DFT results

## tetragonal InGa<sub>2</sub>As<sub>2</sub>Sb (space group I-4m2, No. 119)
DFT (PBEsol) results
lattice constant a: 4.215 Å
cell parameter along the c axis: 17.88 Å
ρ: 5.497 g/cm3
⟨d<sub>NN</sub>⟩: 2.541 Å

## Rb5Cl4I (space group P4/mmm), at 1 GPa
DFT (PBE) results
lattice constant a: 9.417 Å
cell parameter along the c axis: 4.130 Å
ρ: 3.156 g/cm3
⟨d<sub>NN</sub>⟩: 3.329 Å
minimum first-shell distance around Cl: 3.266 Å
maximum distance from Cl to its first-shell neighbors: 4.130 Å

## trigonal ordered AlP<sub>0.25</sub>As<sub>0.25</sub>Sb<sub>0.5</sub> (space group P3m1, No. 156)
PET-MAD-S 1.6 (machine-learned potential) results
cell volume per atom: 25.5 A^3/atom

## wurtzite BP (space group P63mc), -1% biaxial strain in the (0001) plane
DFT-LDA results
remark: without LO-TO splitting
top zone-centre optical mode: 844 cm-1
observed: unstrained BP (zinc blende, F-43m): highest zone-centre phonon 794 cm⁻¹ (300 K, Raman scattering)

## rhombohedral GaB<sub>12</sub>C<sub>2</sub> (space group R-3m, No. 166)
DFT-LDA results
remark: doubtful: it includes the strain energy of another functional's geometry
E<sub>form</sub>: 0.02 eV atom⁻¹

## orthorhombic SrIn<sub>2</sub>Se<sub>4</sub> (space group Cccm, No. 66)
HSE06@PBE results
calculated E<sub>g</sub>: 2.53 eV

## monoclinic LiCo<sub>2</sub>S<sub>2</sub>O<sub>2</sub> (space group Cm, No. 8), +0.8% biaxial strain parallel to (001)
DFT (PBEsol) results
lattice constant a: 10.37 Å
unit cell dimension b: 6.109 Å
cell parameter along the c axis: 6.322 Å
ρ: 4.459 g/cm3
⟨d<sub>NN</sub>⟩: 1.970 Å
minimum first-shell distance around S: 2.176 Å

## MnFeTe<sub>2</sub>, two-dimensional structure, uniaxially strained in-plane by +1%, normal to a shortest lattice vector
DFT (PBEsol) results
electronic density of states near the Fermi level (within about 0.2 eV): 0.614 states/eV per atom
spin polarization near E<sub>F</sub>: 51.18 %
largest atomic spin magnetic moment: 2.084 Bohr magnetons
energy relative to the unstrained structure: 0.089 meV atom⁻¹
in-plane uniaxial stress (+ tensile, − compressive): 0.056 N/m